Computed values

formula, symmetry, case, method, remark, result, measured
TaPd2Cu, I4/mmm, "(100) surface, 7.7 Å film", r2SCAN, -, electron work function 4.85 eV, -
michenerite (PdBiTe), -, "(001) facet, 10.0 Å thick", PBEsol, -, surface energy σ 0.52 J/m^2, -
(010) monoclinic K3LaF6 surface, C2/m, 6.7 Å thick, PBEsol, -, valence band maximum below the vacuum level 7.12 eV, -
(110) orthorhombic YZn2Ge2 surface, Cmcm, 7.8 Å thick, HSEsol, -, electron work function 4.24 eV, -
tetragonal Y2RuPt3Ga4, P-4m2, "neutral Ga-site vacancy (site 1 of 3), 30-atom supercell, referenced to the pure elements", BEEF-vdW, doubtful: it includes the strain energy of another functional's geometry, E_form 0.54 eV, -
SrPt2ZnGe, -, "(100) film, about 9 Å thick (on the ordered crystal's own axes), with Pd for the outermost Pt", PBEsol, -, average nearest-neighbor distance 2.613 Å; thickness d from the bottommost to the topmost atom 6.620 Å; dNN between a substituted site and the rest of the film 2.427 Å, -
Zn2TeS, P-4m2, -, Stillinger-Weber (force field), -, "energy of mixing ΔE_mix (reference states: ZnS and ZnTe, both in space group F-43m) 46.34 meV/atom", -
triclinic Si4Se3S, P1, -, r²SCAN+rVV10, -, mean S–neighbor distance (2 nearest neighbors) 2.165 Å, -
rhombohedral KNa2Au3As2, R-3m, "neutral K-site vacancy, 32-atom supercell, referenced to the pure elements", PET-OMat-S (machine-learned potential), -, E_form 1.44 eV, -
monoclinic PdAu3In, C2/c, "Cd substituting for In, 1 in every 6 substituted", r2SCAN, -, unit-cell edge length a 4.084 Å; lattice parameter b 21.45 Å; lattice constant c 3.989 Å; average distance from the dopant site to its 12 nearest neighbors 2.914 Å; change in cell volume per atom -0.203 %, -
cubic Ni3CuAl4, Im-3m, "Zn substituting for Al, 1 in every 16 substituted", r2SCAN, -, average DOS within approximately ±0.4 eV of the Fermi level 0.354 states/eV per atom, -
(11-20) rhombohedral BaNiCu2 surface, R-3m, 8.3 Å thick, BLYP, -, average DOS within approximately ±0.2 eV of the Fermi level 0.597 states/eV per atom, -
cristobalite-like GeSe2, I-42d, "Mg substituting for Ge, 25% Mg substitution", PBEsol, -, average distance from the dopant site to its 4 nearest neighbors 2.737 Å; change in cell volume per atom -0.495 %, -
La2Co2Pb3GeSi2, C2, -, PBEsol, -, mean atomic volume 21.1 Å^3/atom, -
β-SeO2, Pmc21, "Cd substituting for Se (site 1 of 2), 1 in every 16 substituted", HISS, -, calculated max. energy gap near EF 4.784 eV; calculated energy gap between occupied and unoccupied states 4.784 eV, -
hexagonal WMoS2Se2, P-6m2, -, r²SCAN+D3(BJ), -, calculated max. energy gap near EF 0.570 eV; calculated energy gap between occupied and unoccupied states 0.570 eV, "WMoS2Se2 (alloy, P63/mmc): optical gap = 1.74 eV (nanostructure, UV-Vis absorbance)"
(010) orthorhombic Sc6Au5Ag surface, Cmmm, 7.2 Å thick, HSE06, -, calculated energy band gap 0.00 eV, -
monoclinic Al2AsSb, C2/m, "Si substituting for Sb, 1 in every 18 substituted", r2SCAN, doubtful: it includes the strain energy of another functional's geometry, substitutional energy 0.78 eV, -
V2Pt3S3Se7, Cm, "sheet, 2 layers", rVV10, -, magnetization M 0.13 μ_B/atom, -
tetragonal LaAuIn5, P4/mmm, "neutral antisite La on the Au sublattice, cell size N_atoms = 28", r2SCAN, -, average DOS within approximately ±0.4 eV of the Fermi level 0.491 states/eV per atom, -
WSSe, Pmma, "neutral W vacancy (next to 4 S and 2 Se), 24-atom cell, from the pure elements", vdW-DF3-opt1, doubtful: it includes the strain energy of another functional's geometry, E_form 5.62 eV, -
Zr4NbCN4, R3m, -, r2SCAN, -, unit-cell edge length a 3.242 Å; lattice constant c 39.47 Å, -
ε-InSe, P-6m2, "Cu substituting for Se (site 1 of 2), 1 in every 16 substituted", HSE06, -, calculated energy gap between occupied and unoccupied states 0.000 eV, -
orthorhombic PdAu5In2, Pbam, -, HSE06, doubtful: it includes the strain energy of another functional's geometry, E_f -0.25 eV/atom, -
monoclinic Ca3Pt6PdB2, C2/m, "neutral B-site vacancy, 36-atom supercell, referenced to the pure elements", PBEsol, -, E_form 1.30 eV, -
(10-10) rhombohedral NaLuO2 surface, R-3m, 5.7 Å thick, r2SCAN, -, average nearest-neighbor distance 2.082 Å; film thickness t from the outermost nuclear positions 10.35 Å; min. internuclear distance 1.946 Å, -
(001) orthorhombic Pd4Au5 surface, Immm, 11.9 Å thick, r2SCAN, -, surface energy σ 1.65 J/m^2, -
(010) monoclinic Tl2Cu2ZrS4 surface, C2/m, 7.4 Å thick, LDA, doubtful: it includes the strain energy of another functional's geometry, surface energy σ 0.60 J/m^2, -
(001) orthorhombic Cu2In surface, Cmcm, 8.5 Å thick, MACE-MPA-0 (machine-learned potential), -, surface energy σ 0.78 J/m^2, -
monoclinic VSn2PtS8, Cm, -, r2SCAN, -, average DOS within approximately ±0.4 eV of the Fermi level 0.209 states/eV per atom; spin polarization near EF 57.80 %; maximum site-projected spin moment 1.160 μ_B, -
monoclinic Ge8SnSi, Cm, -, GFN1-xTB (tight binding), -, polycrystalline longitudinal elastic wave velocity vl 4.822 km s⁻¹; transverse wave speed cT in a polycrystalline solid 2.580 km s⁻¹; elastic-constant Debye temperature TD 294.4 K, -
(110) tetragonal TiVAl2 surface, P4/mmm, 9.6 Å thick, LDA, doubtful: it includes the strain energy of another functional's geometry, surface energy σ 2.07 J/m^2, -